{"compound": "MnFeCo2Ni4", "space_group": "P4mm", "method": "r²SCAN+rVV10", "N(E) within ~0.4 eV of E_F [states/eV per atom]": 0.715, "spin polarization P close to the Fermi level [%]": -54.47, "largest local spin magnetic moment μ_spin [Bohr magnetons]": 3.560}
{"compound": "Ti2WMoTe8", "space_group": "P-6m2", "system": "neutral Te-site vacancy (site 1 of 4), 48-atom supercell, referenced to the pure elements", "method": "MS-PBEl", "remark": "doubtful: it includes the strain energy of another functional's geometry", "ΔE_f [eV]": 0.94}
{"compound": "CuAg2Sn3Sb3", "space_group": "R3", "method": "HISS", "theoretical band gap [eV]": 0.00}
{"compound": "anatase TiO2", "space_group": "I41/amd", "system": "(110) surface, 4.0 Å film", "observed": "TiO2 (anatase, I41/amd): ionisation energy = 7.3 eV (valence band maximum relative to vacuum)", "method": "DFT-HSE06", "IP [eV]": 7.02}
{"compound": "L21 TaCo2Al", "observed": "ordered moment = 0.75 μB (for Co)", "method": "DFT-r2SCAN", "N(E) within ~0.4 eV of E_F [states/eV per atom]": 0.207, "largest local spin magnetic moment μ_spin [Bohr magnetons]": 1.152}
{"compound": "Sr2Ni3", "space_group": "Immm", "method": "PET-OMat-S (machine-learned potential)", "remark": "without LO-TO splitting", "top zone-centre optical mode [cm-1]": 223}
{"compound": "Ti2Ru3Ga", "space_group": "P-3m1", "method": "DFT-r2SCAN", "length of lattice vector a [Å]": 4.307, "cell length c [Å]": 10.50}
{"compound": "Rb2AuCuTe2", "system": "(100) film, about 8 Å thick (on the ordered crystal's own axes), with Cs for the outermost Rb", "method": "DFT-PBEsol", "remark": "doubtful", "optical absorption of the free-standing film at λ = 589 nm [%]": 3.408}
{"compound": "ε-gallium selenide", "system": "Mg-on-Se substitution (site 2 of 2), 1 out of 16", "method": "DFT-HSE06", "remark": "doubtful: it includes the strain energy of another functional's geometry", "energy of substitution [eV]": 3.33}
{"compound": "Sc4GeCBi", "space_group": "P21/m", "system": "Cd-on-Bi substitution, 1 out of 4", "method": "DFT-PBEsol", "N(E) within ~0.4 eV of E_F [states/eV per atom]": 0.525}
{"compound": "Ru3IrS8", "space_group": "R-3", "method": "DFT-PBEsol", "compression modulus [GPa]": 195}
{"compound": "ScMn6Ge6", "space_group": "P6/mmm", "system": "Si substituting for Ge (site 3 of 3), 1 in 18", "method": "PET-OMat-S (machine-learned potential)", "energy of substitution [eV]": -0.17}
{"compound": "ordered Ge0.25Si0.75(001) surface", "space_group": "Pmmn", "system": "hydrogen-terminated film, 10.9 Å thick", "method": "DFT-HSE06", "z_max − z_min of the non-H nuclei in the slab [Å]": 9.559, "shortest distance between non-H atoms [Å]": 2.344}
{"compound": "TiAuCu2", "space_group": "Fm-3m", "method": "DFT-r2SCAN", "N(E) within ~0.4 eV of E_F [states/eV per atom]": 0.590, "Hill shear modulus [GPa]": 48.93, "Young's modulus E in the Hill approximation [GPa]": 133.8, "polycrystalline Poisson's ratio ν (Hill average)": 0.367}
{"compound": "rock-salt GaN", "space_group": "Fm-3m", "observed": "GaN (wurtzite, P63mc): band gap = 3.5 eV (300 K)", "method": "PBEsol0", "theoretical max. energy gap near E_F [eV]": 2.509, "theoretical electronic gap between occupied and empty levels [eV]": 2.509}
{"compound": "wolframite-type magnesium molybdate", "space_group": "P2/c", "system": "P-on-O substitution (next to 1 Mg and 2 Mo), with 12.5% phosphorus", "method": "DFT-r2SCAN", "M_tot per cell [Bohr magnetons]": 1, "largest local spin magnetic moment μ_spin [Bohr magnetons]": 0.761}